DFT results

- Fe7Ge (I4/mmm): r2SCAN ΔEf 0.0 eV per atom
- monoclinic MgMn2(PO4)2 (P21/c): r2SCAN+U calculated lowest direct bandgap 4.35 eV
- monoclinic CrTe5 (P2/m): r2SCAN+rVV10 E_exf 23.35 meV/Å²
- parkerite-type Rh3Bi2S2: r2SCAN+rVV10 (remark: with spin-orbit coupling) decomposition energy (negative if stable) 33 meV atom⁻¹
- (0001) trigonal LaAl2Si2 surface (P-3m1): r2SCAN vacuum work function 4.3 eV
- Cu3Ga (P63/mmc): r2SCAN+rVV10 bulk modulus 156 GPa
- monoclinic Sr16Ni15IrO48 (Cm): r2SCANh ΔEf -1.9 eV per atom
- Th2Al (I4/mcm), (321) surface: r2SCAN γ_surf 1.3 J/m²
- trigonal silver aluminum sulfide (P3m1): r2SCAN, averaged at 300 K, over all directions direction-averaged hole mass 0.93 m₀
- Fe4Ni5 (I4/mmm), (107) surface: r2SCAN vacuum work function 4.8 eV
- cubic tin telluride (F-43m): HSEsol mean atomic volume 45 Å³ per atom; vs experiment: SnTe (Fm-3m): volume = 31.55 Å³/atom (diffraction)
- SrLaAgS3 (Pnma), (001) surface: r2SCAN γ_surf 0.5 J/m²